DFT results

Calculations on B3 P2 Sb1 (P3m1) with HSE yield a calculated lowest direct bandgap of 2.383 eV. With r2SCAN+SOC, we obtain for Ag2 Al3 Ti1 (Pm) an electronic density of states near the Fermi level (within about 0.2 eV) of 0.348 states/eV per atom. Calculations on C1 Ge2 Si4 Sn1 (Pm) (+2% biaxial strain in the (001) plane) with HSE yield a volume of 20.0 Å^3/atom. With HSE, we obtain for Cd3 S3 Te1 Zn1 (Pm) (-1% biaxial strain in the (010) plane) a unit-cell edge length a of 6.776 angstrom, a cell parameter along the b axis of 4.265 angstrom, a lattice parameter c of 7.196 angstrom, a D_calc of 5.001 g cm⁻³, a mean nearest-neighbor separation of 2.479 angstrom and a shortest S–neighbor distance in the first coordination shell of 2.329 angstrom. Calculations on Al1 Nb1 O4 (I4_1md) with HSE12s yield a CBM effective mass of 1.68 m_e. Calculations on Co3 Nb2 Ni3 (C222) with r2SCAN+rVV10 yield a net magnetization of 0.35 μ_B/atom. Calculations on Ga2Al2BSb5 (R3m) with GGA-PBEsol (remark: without LO-TO splitting) yield a highest phonon wavenumber at q = 0 (without LO–TO splitting) of 547 1/cm. With GGA-PBEsol, we obtain for C1 N1 Nb1 Ti1 (R3m) (remark: without LO-TO splitting) a highest phonon wavenumber at q = 0 (without LO–TO splitting) of 668 1/cm. With PET-OMAD-S (machine-learned potential), we obtain for In1 Sb1 Se2 (Cm) a volume of 26.6 Å^3/atom. With MACE-MPA-0+D3(BJ) (machine-learned potential), we obtain for C5 N4 (R3c) (remark: without LO-TO splitting) a highest phonon wavenumber at q = 0 (without LO–TO splitting) of 2288 1/cm. In the lab, unstrained Mo1 P1 (P-6m2) shows a band gap of 0 eV (a metal, no gap). Calculations on Mo1 P1 (Cmcm) (on the lattice of CrP) with rev-vdW-DF2 yield a calculated bandgap of 0.00 eV. Calculations on N4 Nb1 Ti3 (Pmm2) with HSE yield a calculated bandgap of 0.00 eV. With LDA, we obtain for Si2 V1 (Fddd) (-1.5% biaxial strain in the (100) plane) an electronic density of states near the Fermi level (within about 0.2 eV) of 0.503 states/eV per atom. With HSE, we obtain for As2 B1 In2 Sb1 (Imm2) a calculated lowest direct bandgap of 0.720 eV. With r²SCAN, we obtain for Al2 Ga1 In1 Sb4 (Pmm2) a formation energy of -0.24 eV per atom. With SOGGA, we obtain for Ge1 N2 Na2 (I4/mmm) (+1.5% biaxial strain in the (100) plane) a volume of 16.4 Å^3/atom. Calculations on Ag2 Cl6 Ge1 Pb1 (R3) with GGA-PBEsol yield a formation energy of -0.77 eV per atom. Calculations on Cd1 Cs2 S1 Se1 (Ima2) with SCAN+rVV10 yield a CBM effective mass of 0.28 m_e. Calculations on Al2 In1 N4 Y1 (I-4) with PET-OMAD-S+D3(BJ) (machine-learned potential) yield a lowest zone-center optical phonon frequency (negative if imaginary) of 144.5 1/cm. Calculations on B8 Cd1 Ta3 (P6/mmm) with GGA-PBEsol yield a volume of 9.8 Å^3/atom. Calculations on As1 Ba1 H1 Mg1 (P3m1) with mBEEF yield a m_h* (harmonic average over directions) of 0.679 m_e. With GGA-PBEsol, we obtain for Ag1 Al2 Pt1 Ti2 (P-6m2) a volume of 15.5 Å^3/atom. With r2SCAN+SOC, we obtain for Sr2Mg2Au2SiGe3 (C2) an electronic density of states near the Fermi level (within about 0.4 eV) of 0.228 states/eV per atom and an energy relative to the composition-weighted average of SrMgAuSi2 and SrMgAuGe2 in their I-4m2 forms of -2.257 meV per atom. Calculations on Rb4Al3GaSi2Ge2 (Imm2) with HSE (remark: doubtful) yield a CBM effective mass of 0.26 m_e. Calculations on F4 Rb2 V1 (I4/mmm) with GGA-PBEsol yield a volume of 16.7 Å^3/atom. With MACE-MPA-0 (machine-learned potential), we obtain for Zr2Ru3GeSi3 (Amm2) (remark: without LO-TO splitting) a highest phonon wavenumber at q = 0 (without LO–TO splitting) of 378 1/cm. Calculations on Rb1 S1 Se1 Y1 (R3m) with LDA yield a volume of 27.0 Å^3/atom. With DSH, we obtain for Cd1 Ge2 O4 Zn1 (Pm) a calculated bandgap of 2.97 eV. Calculations on Li1 N1 Pd1 Sr2 (P4/mmm) with r²SCAN yield a volume of 21.5 Å^3/atom. Calculations on Mn4Pt3Ni (P4/mmm) with HSE yield a formation energy of -0.70 eV per atom. With PET-OMAD-S (machine-learned potential), we obtain for As4 B5 In2 P3 (R3m) a formation energy of 0.09 eV per atom. Calculations on Cd2 Hg1 Mg1 Te4 (P-42m) (at 1 GPa) with LDA yield a lowest zone-center optical phonon frequency (negative if imaginary) of 18.52 1/cm.